ordered In0.8Ga0.2As [No. 44], uniaxial strain ∥ [100]: -1% by r2SCAN → length of lattice vector a 4.213 Å, b-axis lattice constant 21.30 Å, c-axis length 6.050 Å, density 5.529 g cm⁻³, mean NN distance 2.564 Å, shortest As nearest-neighbour distance 2.462 Å
NaCl-type NaBr by r2SCAN → length of lattice vector a 5.932 Å, density 3.274 g cm⁻³, mean NN distance 2.966 Å, shortest Na nearest-neighbour distance 2.966 Å, distance from sodium to the furthest atom in its first coordination sphere 2.966 Å [measured: a = 5.97 Å (298 K), density 3.2 g/cm³ (single crystal, 293 K)]
orthorhombic RuB2, under biaxial strain of -1% in the (100) plane by r2SCAN → length of lattice vector a 2.890 Å, b-axis lattice constant 4.596 Å, c-axis length 3.998 Å, density 7.672 g cm⁻³, mean NN distance 1.927 Å, shortest B nearest-neighbour distance 1.819 Å [measured: RuB2 (Pmmn): a = 2.865, b = 4.645, c = 4.045 Å (diffraction, on the paper's own axes); unstrained RuB2 (Pmmn): density 7.567 g/cm³ (X-ray)]
Cd3GeI8 [R-3m] by r2SCAN+rVV10 → length of lattice vector a 8.481 Å, c-axis length 20.78 Å, density 5.486 g cm⁻³, mean NN distance 2.995 Å, shortest Cd nearest-neighbour distance 2.988 Å, distance from cadmium to the furthest atom in its first coordination sphere 2.999 Å
ScMo5 intermetallic [No. 65] by r2SCAN → length of lattice vector a 4.464 Å, b-axis lattice constant 9.681 Å, c-axis length 4.500 Å, density 8.960 g cm⁻³, mean NN distance 2.711 Å
Hf5Pt3 intermetallic [No. 115], uniaxial strain ∥ [001]: +3% by r2SCAN → length of lattice vector a 5.266 Å, c-axis length 5.436 Å, density 16.28 g cm⁻³, mean NN distance 2.713 Å, shortest Hf nearest-neighbour distance 2.623 Å, distance from hafnium to the furthest atom in its first coordination sphere 3.430 Å
chalcopyrite ZnGeAs2 [I-42d], +3.6% biaxial strain in the (001) plane by r2SCAN → length of lattice vector a 5.877 Å, c-axis length 10.82 Å, density 5.115 g cm⁻³, mean NN distance 2.472 Å, shortest Ge nearest-neighbour distance 2.465 Å, distance from germanium to the furthest atom in its first coordination sphere 2.465 Å [measured: unstrained ZnGeAs2 (I-42d): density 5.26 g/cm³ (298 K, pycnometry); unstrained ZnGeAs2 (chalcopyrite, I-42d): a = 5.672, c = 11.153 Å (298 K)]
ZrAuZn4 intermetallic [No. 191] by r2SCAN → length of lattice vector a 4.294 Å, c-axis length 6.001 Å, density 9.526 g cm⁻³, mean NN distance 2.619 Å